At the HSE06@PBE level, monoclinic Bi2Sb4Se3Te6 (space group C2/m) (remark: doubtful: the step to a band edge, which was taken from another method's bands, may not hold here) shows a calculated Eg of 0.00 eV.
Experiment gives InP (P63mc) a band gap of 1.42 eV (nanostructure, 300 K, photoluminescence). At the GLLB-SC level, a (11-20)-oriented wurtzite InP surface (4.2 Å film) shows a calculated Eg of 3.52 eV.
At the LDA level, orthorhombic Fe3Ni (space group Cmmm) shows a calculated Eg of 0.00 eV.
Experiment gives ZnS (P63mc) a band gap of 3.91 eV (2H, 2 K, gap at Gamma). At the HSE06 level, wurtzite ZnS (space group P63mc) shows a calculated Eg of 3.74 eV.
As measured, HfSiO4 (amorphous) has a band gap of 6.0 eV. At the PBE0@PBE level, orthorhombic HfSiO4 (space group Pmmm) shows a calculated Eg of 4.51 eV.
According to LDA, a (11-20)-oriented trigonal CoZnOS surface (space group P3m1) (6.9 Å film) has a calculated Eg of 0.00 eV.
According to HSE06@PBE, a (010)-oriented monoclinic LaTaO4 surface (space group P2/c) (11.3 Å film) has a calculated Eg of 5.99 eV.
According to HSE06+D3(BJ), rhombohedral NaBa3SbO6 (space group R-3c) has a calculated Eg of 4.81 eV.
According to PBE0@PBE, orthorhombic Ga2AlP3 (space group Imm2) has a calculated Eg of 3.03 eV.
At the HSE06@PBE level, a (010)-oriented orthorhombic AlGaPAs surface (space group Pmc21) (13.6 Å film) shows a calculated Eg of 1.70 eV.
Experimentally, Ge2Sb2Te5 (amorphous) has an optical gap of 0.7 eV (optical absorption). At the HSE06@PBE level, monoclinic Ge2Sb2Te5 (space group Cm) (remark: doubtful) shows a calculated Eg of 0.44 eV.
According to r2SCAN, orthorhombic Zr3Ti5N4 (space group Amm2) has a calculated Eg of 0.00 eV.